First-principles data

| Formula | Space group | Case | Method | Remark | Result | experimental value |
|---|---|---|---|---|---|---|
| MnTiO3 | Pnma | - | r²SCAN+U | - | volume 10.3 Å³/atom | MnTiO3 (R-3): volume = 10.89 Å³/atom (diffraction) |
| Ag₂TeI₄ | I4/m | (0 0 1) surface | r²SCAN+rVV10 | perhaps lowered by a distortion | surface energy 0.28 J/m2 | - |
| ZrWRe | Imma | - | Eliashberg theory (on r²SCAN's linear response, with PBEsol's spin-orbit correction) | - | Sommerfeld coefficient γ in r2SCAN, with any correction for spin-orbit coupling 5.17 mJ/(mol K²); superconducting temperature by anisotropic Eliashberg theory in r2SCAN, with any correction for spin-orbit coupling 0.0 K; electron-phonon coupling λ 0.34; superconducting temperature by isotropic Eliashberg theory in r2SCAN, with any correction for spin-orbit coupling 0.0 K; product of λ and the phonons' mean square energy in r2SCAN, with any correction for spin-orbit coupling 116 meV²; logarithmic mean energy of the phonons that couple 16.7 meV | - |
| BiGaO3 | Pcca | (012) surface | r²SCAN+rVV10 | - | surface energy 0.85 J/m2 | - |
| BaZnOSe | Cmcm | - | r2SCAN meta-GGA | - | density 5.91 g/cm³; energy above competing phases 25 meV/atom; cohesive energy 4.21 eV/atom | - |
| K₅Bi₂Sb₂ | C2/m | - | r²SCAN+rVV10 | - | volume 40.1 Å³/atom | - |
| Hf₆C | P-3m1 | (01-12) surface | r2SCAN meta-GGA | - | surface energy 2.06 J/m2 | - |
| MnCo6Si | Amm2 | (011) surface | r2SCAN meta-GGA | - | surface energy 2.37 J/m2 | - |
| Zn₂Sn₂AsP₃ | C2 | - | strained cells' stresses (r²SCAN) | - | longitudinal modulus, as AMSET was given it 126 GPa | - |
| Hf3AlO | Cmcm | (130) surface | r2SCAN meta-GGA | - | surface energy 1.71 J/m2 | - |
| Ba₃Ga₂O₆ | I4/mmm | - | r2SCAN meta-GGA | - | density 6.33 g/cm³; energy above competing phases 80 meV/atom; cohesive energy 5.16 eV/atom | - |
| V₂Si₄O₁₁ | P-1 | - | r²SCAN+U | the magnetic order is undecided | magnetic moment 0.00 μB/atom | - |
| Ti₅BSb₃ | P6₃/mcm | - | r2SCAN meta-GGA | - | shear modulus 84 GPa; Young's modulus 207 GPa | - |
| Al₅Se₈ | F-43m | - | DFT (PBEsol) | - | magnetic moment 0.00 μB/atom | - |
| Ca₃Al₃N₅ | P-1 | - | an independent-particle absorption spectrum (r²SCAN+rVV10, shifted to HSE06's gap) | - | calculated height of the onset of absorption above the band gap 0.32 eV; birefringence at 589 nm 0.041; refractive index at 589 nm 2.20 | - |
| HfTi4Bi4 | I4/m | (210) surface | r2SCAN meta-GGA | - | surface energy 0.57 J/m2 | - |
| Zn₂SiS₄ | I-4 | - | HSE06 hybrid DFT | - | volume 20.3 Å³/atom | - |
| Ti3P-type Nb₃Si | P4₂/n | (1 0 0) surface | r2SCAN meta-GGA | - | surface energy 2.56 J/m2 | - |
| LiPr₄IrO₈ | Cmmm | - | HSE06 hybrid DFT | 4f levels left out | calculated least direct gap 1.65 eV | - |
| 1T-TiSe2 | P-3m1 | - | r2SCAN meta-GGA | - | mean ε2 of the transitions between bands from 800 to 2500 nm 16.1; mean absorption of a small sphere in water from 700 to 1350 nm 4.2 μm² per μm³; mean absorption of a small sphere in water from 400 to 700 nm 15.7 μm² per μm³ | - |
| Be₂Si₂AsP₃ | C2 | - | Boltzmann equation in the hybrid HSE06 | - | share of the lattice thermal conductivity that is tunnelling between modes at 300 K by the Boltzmann equation in HSE06 0.00 %; ratio of the best direction's lattice thermal conductivity to the worst's at 300 K by the Boltzmann equation in HSE06 1.07; lattice thermal conductivity in its worst direction at 300 K by the Boltzmann equation in HSE06 88.00 W/(m K); mean width of the phonons, as a share of their frequency, at 300 K by the Boltzmann equation in HSE06 0.20 %; mean lattice thermal conductivity in HSE06 at 300 K 90.1 W/(m K) | - |
| Cd3Te2S | P3m1 | - | strained cells' levels (r²SCAN, without spin-orbit coupling) | - | holes' deformation potential 2.7 eV | - |
| chalcopyrite BeSnAs2 | I-42d | - | r2SCAN meta-GGA | - | volume 22.2 Å³/atom | - |
| LiGaTeS | I2₁2₁2₁ | - | AMSET without the carriers' screening of phonons (r²SCAN's bands fitted to HSE06's, with spin-orbit coupling) | - | share of polar phonons in the pure crystal's scattering of electrons at 600 K 95 %; ratio of the best axis's peak power factor with electrons at 600 K by AMSET to the worst axis's at that doping 1.8; peak power factor with electrons at 600 K by AMSET along the best axis 9.4 μW/(cm K²); conductivity with 10¹⁹ electrons per cm³ at 600 K by AMSET 39 S/cm; mobility with 10¹⁹ electrons per cm³ at 600 K by AMSET 24 cm²/(V s) | - |
| Sc4TaN5 | Immm | (105) surface | r2SCAN meta-GGA | - | surface energy 1.45 J/m2 | - |
| TeI₃Cl | Pmn2₁ | - | HSE06 hybrid DFT | - | calculated band gap 1.64 eV | - |
| In8Se | I4/mmm | (301) surface | r²SCAN+rVV10 | - | surface energy 0.34 J/m2 | - |
| rock salt YN | - | - | HSE06 hybrid DFT | - | calculated least direct gap 1.56 eV; calculated band gap with spin-orbit coupling 1.07 eV | smallest direct gap = 1.45 eV (powder, optical absorption edge), band gap = 1.5 eV |
| SmNiSb₂ | P4/nmm | (1 0 1) surface, spin polarisation off | r2SCAN meta-GGA | - | surface energy 0.81 J/m2 | - |
| Cu₂CdIn₂Se₅ | Cm | - | Boltzmann equation in r²SCAN | - | share of the lattice thermal conductivity that is tunnelling between modes at 300 K by the Boltzmann equation in r2SCAN 2.84 %; mean width of the phonons, as a share of their frequency, at 300 K by the Boltzmann equation in r2SCAN 3.77 % | - |
| chalcopyrite CuGaTe₂ | I-42d | temperature: 300 | Boltzmann equation in the hybrid HSE06 | - | mean lattice thermal conductivity at 300 K by the Boltzmann equation in HSE06 9.87 W/(m K); lattice thermal conductivity in its worst direction at 300 K by the Boltzmann equation in HSE06 9.69 W/(m K); ratio of the best direction's lattice thermal conductivity to the worst's at 300 K by the Boltzmann equation in HSE06 1.06; mean width of the phonons, as a share of their frequency, at 300 K by the Boltzmann equation in HSE06 1.07 %; share of the lattice thermal conductivity that is tunnelling between modes at 300 K by the Boltzmann equation in HSE06 1.25 % | thermal conductivity = 6.7 W/(m K) (300 K, less the electrons' part, lattice part) |
| CaIn₂Bi₂ | P6₃/mmc | - | r2SCAN meta-GGA | - | transmittance of daylight through a film 10 nm thick 19 %; plasmonic quality −ε1/ε2 at 633 nm 0.00; reflectance at 633 nm 48 %; contrast of the reflectance between polarisations at 633 nm 3 points; mean ε2 of the transitions between bands from 800 to 2500 nm 4.2; mean absorption of a small sphere in water from 700 to 1350 nm 1.54 μm² per μm³ | - |